formula & symmetry & case & functional & remark & result & experiment \\
\hline
trigonal O6 Pb1 Pt1 Sb1 & P312 & - & MACE-MPA-0 (machine-learned potential) & - & enthalpy of formation -1.2 eV/atom & - \\
rhombohedral Cd1 O4 Zn3 & R3m & - & DFT-HSE06 & - & calculated electronic band gap 1.6 eV & Cd1 O4 Zn3 (alloy, P63mc): band gap = 2.46 eV (film, near-band-edge luminescence) \\
orthorhombic Ge1 In1 La2 & Amm2 & - & SevenNet-0 (machine-learned potential) & - & minimum optical phonon frequency ω_min at the Γ point (imaginary modes negative) 45.57 cm⁻¹ & - \\
Co2P2SeS & P21 & - & DFT-HSE06 & - & enthalpy of formation -0.5 eV/atom & - \\
trigonal Hf1 Pt1 Re1 Se6 & P3m1 & - & DFT (LDA) & doubtful: it includes the strain energy of another functional's geometry & enthalpy of formation -0.5 eV/atom & - \\
NbMo3 & Fm-3m & - & DFT-r2SCAN & - & enthalpy of formation -0.1 eV/atom & - \\
trigonal Bi2 Mg1 O6 & P-31m & - & DFT-r2SCAN & without LO-TO splitting & top zone-centre optical mode 572 cm⁻¹ & - \\
trigonal I1 O6 Pb1 Sc1 & P312 & - & DFT-PBEsol & - & static relative permittivity 19 & - \\
rhombohedral Hf1 S6 Sn2 & R-3 & P = 1.5 GPa & rVV10 & - & minimum optical phonon frequency ω_min at the Γ point (imaginary modes negative) 15.20 cm⁻¹ & - \\
tetragonal SiS2 & - & under uniaxial strain of -4.5% in the [001] direction & DFT-r2SCAN & - & volume 22 Å³ per atom & unstrained SiS2 (I-42d): volume = 21.34 Å³/atom (diffraction) \\
trigonal C1 Mo1 Ti1 & P31m & - & DFT-PBEsol & - & enthalpy of formation -0.6 eV/atom & - \\
Mg5Y & P4/mmm & - & DFT-HSE06 & - & calculated electronic band gap 0.0 eV & - \\
monoclinic Cl1 Hg1 I3 Pb2 & Cm & - & DFT-HSE06 & doubtful: it relaxed to a cell whose proportions differ from the given one's by over 8% & conduction-band effective mass 0.44 m_0 & - \\
ZrSi2-type HfSi2 & - & +1.5% isotropic strain within the (010) plane & LDA (VWN) & - & density of electronic states g(E) within roughly 0.2 eV on either side of the Fermi level 0.264 states/eV per atom & - \\
Rb2NaNbSe4 & I-42m & - & DFT-r2SCAN & - & calculated minimum direct energy gap 1.972 eV & - \\
monoclinic Ta3 W2 & C2/m & - & OFR2 & - & volume 17 Å³ per atom & - \\
cubic SrCl2 & - & under uniaxial strain of -1.6% in the [110] direction & r2SCAN+D3(BJ) & - & minimum optical phonon frequency ω_min at the Γ point (imaginary modes negative) 141.0 cm⁻¹ & - \\
monoclinic Pb2 S3 Tl2 & C2/m & -1% isotropic strain within the (001) plane & DFT-HSE06 & - & calculated minimum direct energy gap 1.352 eV & - \\
CrB-type YSi & Cmcm & -4.5% uniaxial strain along [010] & DFT-HSE06 & - & density of electronic states g(E) within roughly 0.2 eV on either side of the Fermi level 0.410 states/eV per atom; Fermi velocity averaged over the Fermi surface 5.506 10⁵ m/s; ΔE vs. the undeformed cell 30.33 meV atom⁻¹; uniaxial stress (+ tensile, − compressive) -10.52 GPa & - \\
CaSiO2S & P4mm & - & MACE-MPA-0 (machine-learned potential) & - & enthalpy of formation -2.3 eV/atom & - \\
PbGe & Cm & on the lattice of SnGe & DFT-r2SCAN & - & minimum optical phonon frequency ω_min at the Γ point (imaginary modes negative) 13.41 cm⁻¹ & - \\
rhombohedral Bi2 Ti3 & R-3m & - & DFT-r2SCAN & - & volume 21 Å³ per atom & - \\
cubic Fr2 H6 Pd1 & Fm-3m & - & DFT-PBEsol & - & minimum optical phonon frequency ω_min at the Γ point (imaginary modes negative) 43.62 cm⁻¹; average high-frequency dielectric constant 3.023; orientationally averaged refractive index in the long-wavelength limit 1.739; double refraction (n_e − n_o) 0.000 & - \\
ZrIrCuIn & F-43m & - & DFT-HSE06 & - & enthalpy of formation -0.5 eV/atom & - \\